Calculated properties

With PBE, we obtain for triclinic ordered HfSn₀.₅Si₀.₅O₄ in P-1, No. 2 a mean electron mass of 0.52 electron masses.
Calculations on orthorhombic Ti₂NbVSi₈ in Pmm2, No. 25 with MACE-MPA-0 (machine-learned potential) yield a shear modulus (Hill average) of 94.15 GPa, a Young's modulus (Hill average) of 230.1 GPa and a Poisson's ratio (Hill average) of 0.222.
With rev-vdW-DF2, we obtain for a substitutional Si atom (site 1 of 2) in graphite (C) in P6₃/mmc, No. 194 (1 in 36) a lattice constant a of 2.488 Å, a lattice constant c of 6.586 Å, a mean distance from the doped site to its 3 nearest neighbours of 1.745 Å and a change in volume per atom of 1.889 %.
With PBE, we obtain for orthorhombic TiIrO₄ in Cmmm, No. 65 an energy of formation of -1.87 eV per atom.
Calculations on a (11-20)-oriented surface of trigonal Ga₃As₂Sb in P3m1, No. 156 (8.2 Å film) with r²SCAN yield an ionization potential of 5.04 eV.
Experiment gives InTe (Fm-3m) a volume of 29.22 Å³/atom (diffraction). With r²SCAN, we obtain for cubic InTe in Fm-3m, No. 225 a volume of 30.2 Å³ per atom.
With PBEsol, we obtain for a (100) thin film of In₂AlN₃ (about 10 Å thick (on the ordered crystal's own axes), with Sb for the outermost In) an electron affinity of 3.20 eV.
With r²SCAN, we obtain for triclinic ordered RbAuI₀.₅Cl₂.₅ in P1, No. 1 a mean distance from Cl to its nearest neighbour of 2.339 Å.
As measured, LaCoO3 (R-3c) has a = 5.444, c = 13.096 Å (trigonal perovskite). Calculations on rhombohedral LaCoO₃ in R-3c, No. 167 with PBE yield a lattice constant a of 5.489 Å and a lattice constant c of 13.12 Å.
With r2SCAN+rVV10, we obtain for a (110)-oriented surface of chromatite (CaCrO₄) (7.8 Å film) (remark: doubtful) an electron affinity of 5.13 eV.
Calculations on a (11-20)-oriented surface of rhombohedral ordered ZnS₀.₅Se₀.₅ in R3m, No. 160 (5.8 Å film) with LDA yield an ionization potential of 6.03 eV.
With r²SCAN, we obtain for a neutral missing Zr atom in monoclinic ordered Hf₀.₆Zr₀.₄N in C2/m, No. 12 (30-atom cell) a mean outward shift of the defect site's first shell of neighbours of 0.079 Å and a largest shift of a host atom of 0.100 Å.
With PBEsol, we obtain for a (11-20)-oriented surface of rhombohedral BeGePAs in R3m, No. 160 (7.5 Å film) an ionization potential of 5.11 eV.
With PBEsol, we obtain for Mo-site Ru in a sheet of ordered W₀.₅Mo₀.₅O₂ (1 in 6) an electron affinity of 5.88 eV.
With PBE, we obtain for a neutral Al-on-Co antisite in IrCoCu2Al4 in Cmm2 (32-atom cell) a density of states within about 0.4 eV of the Fermi level of 0.291 states/eV per atom.
With MACE-MPA-0 (machine-learned potential), we obtain for monoclinic K₂ZnCdO₃ in P2₁, No. 4 a shear modulus (Hill average) of 23.77 GPa, a Young's modulus (Hill average) of 62.15 GPa, a highest zone-centre vibration of the computed cell of 517.6 cm⁻¹, an energy of mixing from K2Cd2O3 and K2Zn2O3 in the P21/c structure of -1.738 meV/atom, a Poisson's ratio (Hill average) of 0.308 and a longitudinal speed of sound in a polycrystal of 4.550 km/s.
With TPSS, we obtain for monoclinic Nb₂TiMoS₈ in Pm, No. 6 a density of states within about 0.4 eV of the Fermi level of 0.566 states/eV per atom.
With AM05, we obtain for cubic Nb₃W₅ in Im-3m, No. 229 a volume of 16.2 Å³ per atom.
With LDA, we obtain for a 2D sheet of monoclinic ordered SnS₁.₅Se₀.₅ in P2₁/m, No. 11 (2 layers) an electron affinity of 5.51 eV.
Calculations on a neutral La interstitial in L12 LaSn3 in Pm-3m (32-atom cell, La-rich) with MACE-MPA-0 (machine-learned potential) yield a defect formation energy of 0.35 eV.
Calculations on a 2D sheet of trigonal BiAlS₃ in P3m1, No. 156 (1 layer) with LDA yield an energy of formation of -0.67 eV per atom.
Calculations on Fe2PtPd in Pmmm with PBEsol yield a net moment of 1.64 μB per atom.
With PBE, we obtain for BaCa2PbO in P4/mmm a volume of 27.3 Å³ per atom.
Experimentally, Ta2O5 (Amm2) has a band gap of 4.0 eV (powder, diffuse reflectance). Calculations on orthorhombic Ta₂O₅ in Pmmn, No. 59 with HSE06@PBE yield a computed smallest direct gap of 4.496 eV.
In the lab, GaS (P63/mmc) shows an ionisation energy of 6.5 eV. Calculations on a 2D sheet of beta-GaS (2 layers) with r2SCAN+D3(BJ) yield an ionization potential of 6.26 eV.
Calculations on hexagonal ordered In₀.₅Ga₀.₅S in P6₃mc, No. 186 with rVV10 yield a hole mass (harmonic mean over directions) of 0.217 m_e, a shear modulus (Hill average) of 17.23 GPa, a Young's modulus (Hill average) of 43.93 GPa, an elastic constant C11 of 83.00 GPa and an elastic constant C12 of 25.83 GPa.
With PBEsol, we obtain for a (001)-oriented surface of monoclinic Mg₂ZnSi₂ in P2/c, No. 13 (10.0 Å film) a work function of 3.67 eV.
As measured, GaSe (R3m) has a band gap of 3.0 eV (film, doped, 2 layers, 77 K, Scanning tunnelling spectroscopy). With r²SCAN, we obtain for a 2D sheet of γ-GaSe (4 layers) a computed band gap of 1.59 eV.
With LDA, we obtain for a neutral missing O atom (site 2 of 5) in triclinic CaGe₂O₅ (32-atom cell, from the pure elements) (remark: doubtful: it includes the strain energy of another functional's geometry) a defect formation energy of 4.07 eV.
With r²SCAN, we obtain for Li8Se3SO16 in P1 an energy of mixing from Li2SO4 and Li2SeO4 in the P21/c structure of 1.739 meV/atom.
Calculations on a neutral Zr vacancy in ZrO2 in P42/nmc (24-atom cell) with PBEsol yield a net spin moment of the cell of 4 μB and a largest spin moment on one atom of 0.558 μB.
With SevenNet-l3i5 (machine-learned potential), we obtain for a neutral F interstitial in orthorhombic SiO₂ in C222₁, No. 20 (36-atom cell, Si-rich) a defect formation energy of -0.33 eV.